{"formula": "monoclinic ZnWO4", "case": "temperature: 1600", "xc": "PET-MAD", "thermal expansion anisotropy (α_max − α_min along the cell axes) from 300 K to 1600 K in MD with a universal potential [×10⁻⁶ K⁻¹]": 9.0}
{"formula": "NaCaPO4", "sg": "Cmcm, orthorhombic", "lab value": "NaCaPO4 (beta, orthorhombic low-temperature phase, Pna21): formation enthalpy -2018 kJ/mol (powder, 298.15 K, acid-solution calorimetry in 5 N HCl)", "xc": "r2SCAN meta-GGA", "ΔEf [eV per atom]": -2.86}